First-principles data

Hf3 Se8 Zr1 (space group P2/m); rev-vdW-DF2; formation energy: -1.40 eV per atom
Al3 As4 B4 Ga1 N4 (space group P-6m2); PBE+D3(BJ); formation energy: -0.09 eV per atom
Ga1 In1 Sb2 (space group Cm); PET-OMat-S (machine-learned potential); formation energy: -0.11 eV per atom
Ge3 Mg2 O12 Sn1 Zn2 (space group R3); GGA-PBE; formation energy: -1.82 eV per atom
Cd1 Mg3 S8 Zn4 (space group Pm); GGA-PBE (remark: doubtful: it includes the strain energy of another functional's geometry); formation energy: -0.98 eV per atom
Co1 Fe2 Mn2 Ni1 Pt2 (space group C2/m); RPBE (remark: doubtful: it includes the strain energy of another functional's geometry); formation energy: -0.07 eV per atom
Ge2 Sb1 Sc1 Se5 (space group P3m1); rVV10; formation energy: -0.64 eV per atom
Ge2 Si4 W3 (space group C2/m); GGA-PBEsol; formation energy: -0.29 eV per atom
Ge1 Hf1 O8 Si2 (space group I-4m2); MACE-MPA-0+D3(BJ) (machine-learned potential); formation energy: -2.73 eV per atom
PbAs2O6 (space group P-31m); TPSS (remark: doubtful: it includes the strain energy of another functional's geometry); formation energy: -1.30 eV per atom
Se8 Ti1 Zr3 (space group Pmm2); PET-OMat-S+D3(BJ) (machine-learned potential); formation energy: -1.13 eV per atom
InPb (space group R-3m); PET-MAD-S 1.6 (machine-learned potential); formation energy: 0.01 eV per atom [experimental value: InPb (alloy, Fm-3m): formation enthalpy = 2.594 kJ/mol (315 K, liquid tin solution calorimetry)]
Hf1 O8 Ti1 V2 (space group P1); AM05 (remark: doubtful: it includes the strain energy of another functional's geometry); formation energy: -2.72 eV per atom
O4 Ti1 V1 (space group Pc); optB88-vdW (remark: doubtful: it includes the strain energy of another functional's geometry); formation energy: -3.06 eV per atom
Al4 B1 Sb5 (space group Imm2); PBE+D4 (remark: doubtful: it includes the strain energy of another functional's geometry); formation energy: 0.09 eV per atom
Ge1 Pt2 Si1 (space group Pmn21); AM05 (remark: doubtful: it includes the strain energy of another functional's geometry); formation energy: -0.60 eV per atom